Calculated properties

Crystal & Symmetry & Case & measured & Functional & Remark & Result \\
\hline
YPd & Cmcm & - & - & r2SCAN+rVV10 & - & density 7.37 g/cm³; energy above competing phases -60 meV/atom; cohesive energy 5.30 eV/atom; states at Fermi level 0.64 per eV per atom \\
Rb$_{2}$Sb$_{4}$S$_{7}$(10$\bar{2}$) slab & P2$_{1}$/c & - & - & DFT (r2SCAN) & - & surface energy 0.1 J/m2 \\
Sr$_{3}$SmRhO$_{6}$ & R$\bar{3}$c & - & - & DFT (r2SCAN) & - & bulk modulus 116 GPa \\
Y$_{3}$AsTe$_{3}$(001) slab & P2$_{1}$/m & - & - & DFT (r2SCAN) & on (001), O next to Y, H to Te and Y & barrier to splitting adsorbed H2O in r2SCAN 1.02 eV; barrier to splitting gaseous H2O in r2SCAN 0.07 eV; energy of H2O's fragments side by side in r2SCAN -0.06 eV; transition-state energy for splitting H2O in r2SCAN 0.074 eV \\
CsBaBi & Pnma & (101) surface & - & r2SCAN+rVV10 & - & surface energy 0.4 J/m2 \\
Bi$_{3}$SbS$_{6}$ & P2$_{1}$/m & - & - & G0W0 from r2SCAN (with r2SCAN's spin-orbit coupling added) & - & calculated least direct gap by G0W0 with spin-orbit coupling 1.40 eV; calculated excess of the least direct gap over the band gap by G0W0 with spin-orbit coupling 0.10 eV \\
Ag$_{2}$HgGeTe$_{2}$S$_{2}$ & C2 & Pd$_\text{i}$ & - & the study of a defect (r2SCAN+rVV10, against HSE06's band edges) & - & defect's formation energy in mid-gap, under the growth that favours it 1.06 eV; interstitial's formation energy in mid-gap, from its element 0.27 eV \\
wurtzite MgS & P63mc & - & - & a fit to the RPA's screening (on r2SCAN's bands) & - & inverse range of the screening 1.19 Å⁻¹ \\
Ag2BeSiS4 & I-4 & start: r²SCAN & - & G0W0 from r2SCAN & - & least direct gap by G0W0 from r2SCAN 3.71 eV; excess of the least direct gap over the band gap by G0W0 from r2SCAN 0.14 eV \\
CuAu-ordered GaSb$_{0.5}$As$_{0.5}$ & P$\bar{4}$m2 & - & GaSb0.5As0.5 (alloy, F-43m): band gap 0.81 eV & HSE06+D3 & - & calculated least direct gap 0.77 eV; calculated band gap with spin-orbit coupling 0.57 eV; density 5.63 g/cm³; energy above competing phases 36 meV/atom \\
Mg$_{2}$FeIr$_{5}$B$_{2}$ & P4/mbm & - & - & DFT (r2SCAN) & - & shear modulus 122 GPa; Young's modulus 313 GPa \\
BiIn$_{3}$Te$_{2}$(112) slab & I4/mmm & - & - & DFT (r2SCAN) & - & work function 4.3 eV \\
Ag2ZnSnSeS3 & Cm & (001) surface & - & DFT (r2SCAN) & - & surface energy 0.4 J/m2 \\
Sr$_{3}$CdO$_{4}$ & Cmmm & - & - & r2SCAN+rVV10 & - & volume 16 Å³/atom \\
rock-salt lead monotelluride & - & - & volume 33.73 Å³/atom (diffraction) & DFT (r2SCAN) & - & volume 35 Å³/atom \\
ScTiSb & P4/nmm & - & - & r2SCAN+rVV10 & - & shear modulus 49 GPa; Young's modulus 126 GPa \\
C40 NbSi2 & P6222 & (11-20) surface & - & DFT (LDA) & - & surface energy 2.4 J/m2 \\
Pr$_{2}$MgSi$_{2}$(210) slab & P4/mbm & - & - & DFT (r2SCAN) & - & surface energy 1.3 J/m2 \\
Ti$_{4}$Ni$_{4}$Ge$_{7}$(301) slab & I4/mmm & nonmagnetic calculation & - & DFT (r2SCAN) & - & work function 4.7 eV \\
CuInSe2 & P-4m2 & - & CuInSe2 (I-42d): cohesive energy 3.239 eV per atom (heat of atomization); CuInSe2 (chalcopyrite, I-42d): density 5.77 g/cm³ & r2SCAN+rVV10 & - & density 5.77 g/cm³; energy above competing phases -31 meV/atom; cohesive energy 3.58 eV/atom; states at Fermi level 0.00 per eV per atom \\
Ba$_{3}$Sr$_{4}$O$_{7}$ & Immm & V$_\text{O}$ & - & the study of a defect in DD-RSH-CAM (with r2SCAN's lattice and size correction) & - & defect's deepest level by DD-RSH-CAM, from the nearer band edge 2.08 eV; anion vacancy's donor level below the conduction-band bottom, by DD-RSH-CAM 0.60 eV \\
La$_{2}$C$_{2}$Te & C2/c & - & - & r2SCAN+rVV10 & - & net moment 0.0 μB/atom \\
Mg$_{2}$Cd$_{2}$TeSe$_{3}$(101) slab & C2 & - & - & DFT (r2SCAN) & - & ionization energy 6.1 eV \\
Ti$_{5}$In$_{2}$Sb(114) slab & I4/mmm & - & - & the study of adsorption in HSE06+D4 (starting from r2SCAN's structures) & - & adsorption energy of H by HSE06+D4 -1.65 eV; adsorption energy of CO by HSE06+D4 -3.41 eV; adsorption energy of H less that of CO by HSE06+D4 1.76 eV \\